Computed values

- TiS2 [I41/amd], Fe substituting for Ti, 1 in 8: r²SCAN net μ$_{spin}$ per cell 2.024 μ_B, largest local magnetic moment (spin contribution) 2.129 μ_B
- EuFCl [P4/nmm]: PBEsol+U largest local magnetic moment (spin contribution) 6.745 μ_B
- wolframite-type NiMoO$_{4}$, gold dopant on a molybdenum site (Au$_{\mathrm{Mo}}$), site fraction 1/4: HISS (remark: not the ground state; doubtful) calculated largest spacing between adjacent energy levels near the Fermi level 1.827 eV [measured: undoped NiMoO4 (P2/c): band gap 1.7 eV (polycrystal, 295 K, optical reflectance edge)]
- AuPS$_{2}$, neutral sulfur-on-phosphorus antisite defect (S$_{\mathrm{P}}$) in a sheet, 32 atoms per supercell: r²SCAN (remark: doubtful) ionization energy 5.38 eV